Comparing methods with experiment: volume

### B2C18O4F12 (P21/c)
| source | value | notes |
|---|---|---|
| measured | 11.63 Å³/atom | 291 K, diffraction |
| r2SCAN+rVV10 | 10.86 Å³/atom | calculated |
| r2SCAN meta-GGA | 11.75 Å³/atom | calculated |

### CuC10N2H6I4Cl2 (P-1)
| source | value | notes |
|---|---|---|
| measured | 18.06 Å³/atom | 293 K, diffraction |
| rVV10 | 17.33 Å³/atom | calculated |
| r2SCAN+D3(BJ) | 17.67 Å³/atom | calculated |
| r2SCAN+rVV10 | 17.38 Å³/atom | calculated |

### C2H2AgN3 (P-1)
| source | value | notes |
|---|---|---|
| measured | 12.23 Å³/atom | 293 K, diffraction |
| r2SCAN+rVV10 | 11.47 Å³/atom | calculated |

### Nd2Sb (I4/mmm)
| source | value | notes |
|---|---|---|
| measured | 29.85 Å³/atom | 298 K, diffraction |
| r2SCAN+rVV10 | 30.46 Å³/atom | calculated |
| GGA-PBE | 31.02 Å³/atom | calculated |

### C7H6ClN5Zn (Cc)
| source | value | notes |
|---|---|---|
| measured | 11.95 Å³/atom | 296 K, diffraction |
| r2SCAN+rVV10 | 11.49 Å³/atom | calculated |

### half-Heusler TiNiSn
| source | value | notes |
|---|---|---|
| measured | 17.44 Å³/atom | diffraction |
| measured | 17.47 Å³/atom | diffraction |
| GGA-PBE | 17.56 Å³/atom | calculated |
| DFT-LDA | 16.29 Å³/atom | calculated |
| r2SCAN meta-GGA | 17.16 Å³/atom | calculated |
| GGA-PBEsol | 16.84 Å³/atom | calculated |
| PBE0 | 16.95 Å³/atom | calculated |

### Mg2Pb (Fm-3m)
| source | value | notes |
|---|---|---|
| measured | 26.62 Å³/atom | diffraction |
| TPSS | 27.14 Å³/atom | calculated |
| r2SCAN meta-GGA | 26.48 Å³/atom | calculated |
| DFT-LDA | 25.57 Å³/atom | calculated |
| GGA-PBEsol | 26.53 Å³/atom | calculated |
| HSE06 hybrid DFT | 26.61 Å³/atom | calculated |

### Ni3Ga4 (Ia-3d)
| source | value | notes |
|---|---|---|
| measured | 13.27 Å³/atom | diffraction |
| r2SCAN meta-GGA | 13.02 Å³/atom | calculated |

### C2H3AgN6O2 (P21/c)
| source | value | notes |
|---|---|---|
| measured | 10.10 Å³/atom | 100 K, diffraction |
| r2SCAN+rVV10 | 9.69 Å³/atom | calculated |

### CsGaS2-mC16 (C2/c)
| source | value | notes |
|---|---|---|
| measured | 30.83 Å³/atom | diffraction |
| HSE06 hybrid DFT | 32.47 Å³/atom | calculated |
| GGA-PBEsol | 30.23 Å³/atom | calculated |
| DFT-LDA | 28.53 Å³/atom | calculated |
| GGA-PBE | 33.14 Å³/atom | calculated |
| r2SCAN meta-GGA | 31.58 Å³/atom | calculated |

### FeNbO4 (P2/c)
| source | value | notes |
|---|---|---|
| measured | 10.82 Å³/atom | diffraction |
| r2SCAN+U | 12.4 Å³/atom | calculated |

### hcp Pr
| source | value | notes |
|---|---|---|
| measured | 34.51 Å³/atom | diffraction |
| r2SCAN meta-GGA | 36.97 Å³/atom | calculated |

### C4H6O3N2 (P212121)
| source | value | notes |
|---|---|---|
| measured | 9.56 Å³/atom | 293 K, diffraction |
| r2SCAN+D4 | 9.02 Å³/atom | calculated |
| r2SCAN+rVV10 | 8.8 Å³/atom | calculated |

### EuAu3(CN)6·3H2O (P63/mcm)
| source | value | notes |
|---|---|---|
| measured | 13.95 Å³/atom | 296 K, diffraction |
| r2SCAN+rVV10 | 13.03 Å³/atom | calculated |

### Li2U4W4O25 (C2/c)
| source | value | notes |
|---|---|---|
| measured | 13.92 Å³/atom | diffraction |
| r2SCAN meta-GGA | 14 Å³/atom | calculated |

### C2H4ONF (P-1)
| source | value | notes |
|---|---|---|
| measured | 9.67 Å³/atom | diffraction |
| r2SCAN+D3(BJ) | 8.464 Å³/atom | calculated |
| r2SCAN+rVV10 | 8.54 Å³/atom | calculated |
| rev-vdW-DF2 | 8.772 Å³/atom | calculated |
| DFT-LDA | 7.658 Å³/atom | calculated |